Calculated properties

According to SCAN+rVV10, Ti2SiGeO8 (space group I-4m2) has a formation enthalpy of -2.85 eV/atom.
At the MACE-MPA-0 (machine-learned potential) level, MgIr2N6 (space group Cmmm) shows a formation enthalpy of 0.89 eV/atom.
At the PBEsol level, Zr2Pd2InP (space group I-42d) shows a formation enthalpy of -0.73 eV/atom.
At the r2SCAN level, BaCoSn3 (space group I4mm) shows a formation enthalpy of -0.35 eV/atom.
At the rVV10 level, SnWSSe3 (space group Pm) shows a formation enthalpy of -0.33 eV/atom.
At the BEEF-vdW level, MgCd3Po4 (space group P-43m) shows a formation enthalpy of -0.37 eV/atom.
At the LDA level, Fe2Co5Ni (space group I4/mmm) shows a formation enthalpy of 0.01 eV/atom.
According to LDA, YSbSe3 (space group Cc) (remark: doubtful: it includes the strain energy of another functional's geometry) has a formation enthalpy of -1.02 eV/atom.
According to LDA, Re4Se5Te3 (space group P3m1) (remark: doubtful: it includes the strain energy of another functional's geometry) has a formation enthalpy of 0.06 eV/atom.
According to r2SCAN, Bi2Se3 (space group P-3m1) (remark: doubtful: it includes the strain energy of another functional's geometry) has a formation enthalpy of -0.42 eV/atom. When Bi2Se3 (R-3m) is measured, the formation enthalpy is -139.6 kJ/mol, or -0.2894 eV/atom (powder, 298 K, EMF of concentration cells).
At the rev-vdW-DF2 level, ScIn2Te4 (space group R-3m) shows a formation enthalpy of -0.56 eV/atom.
At the PET-OMat-S (machine-learned potential) level, Co3AgCu4 (space group Cm) shows a formation enthalpy of 0.22 eV/atom.
According to SevenNet-l3i5 (machine-learned potential), MgSc2Sn2 (space group P4/mbm) has a formation enthalpy of -0.53 eV/atom.
At the PET-OMat-S (machine-learned potential) level, Y2Cu2Cd (space group Immm) shows a formation enthalpy of -0.29 eV/atom.
According to SevenNet-0 (machine-learned potential), La4SiSbSe2 (space group Imma) has a formation enthalpy of -1.48 eV/atom.
At the PBEsol level, CdSr2PtO5 (space group Immm) shows a formation enthalpy of -1.58 eV/atom.
At the r2SCAN level, K2CN2 (space group C2/m) shows a formation enthalpy of -0.62 eV/atom.
At the PET-OMat-S (machine-learned potential) level, SrMnZnP (space group P4/nmm) shows a formation enthalpy of -0.56 eV/atom.
At the r2SCAN level, CsLiZnTe2 (space group I-4m2) shows a formation enthalpy of -1.05 eV/atom.
At the r2SCAN level, GeMg3O4 (space group R-3m) shows a formation enthalpy of -2.36 eV/atom.
According to r2SCAN, YScTl2S4 (space group P2/m) has a formation enthalpy of -1.66 eV/atom.
At the HSE06 level, La4Ni6Au2SiGe7 (space group I-42m) shows a formation enthalpy of -0.73 eV/atom.
According to LDA, LiF5 (space group I41/amd) (remark: doubtful: it includes the strain energy of another functional's geometry) has a formation enthalpy of -0.95 eV/atom.
At the PBE+U level, PbCr3SnO9 (space group Cc) shows a formation enthalpy of -1.81 eV/atom.
According to PET-OMat-S (machine-learned potential), Ba4Au8SnBiAs6 (space group I-42m) has a formation enthalpy of -0.56 eV/atom.
At the PBEsol level, TaNbRh6 (space group P4/mmm) shows a formation enthalpy of -0.58 eV/atom.
At the HSE06 level, NbMo5 (space group P-3m1) (remark: doubtful: it includes the strain energy of another functional's geometry) shows a formation enthalpy of -0.06 eV/atom.
At the r²SCAN+D3(BJ) level, Bi2S3 (space group P21/c) shows a formation enthalpy of -0.40 eV/atom. Measurements on Bi2S3 (Pnma) find a formation enthalpy of -143.1 kJ/mol, or -0.2966 eV/atom (298 K, tabulated standard enthalpy of formation).
According to r2SCAN, Sn3Hg3Se2Te4 (space group C2/m) (C2/m-type order, 50% pairs of dissimilar atoms) has a formation enthalpy of -0.20 eV/atom.
At the HSE06 level, CsNaI2O6 (space group Pm) shows a formation enthalpy of -0.89 eV/atom.
According to LDA, PSe2 (space group R-3m) (remark: doubtful: it includes the strain energy of another functional's geometry) has a formation enthalpy of -0.04 eV/atom.
According to r2SCAN, LiCoSi2O6 (space group R3) has a formation enthalpy of -2.35 eV/atom.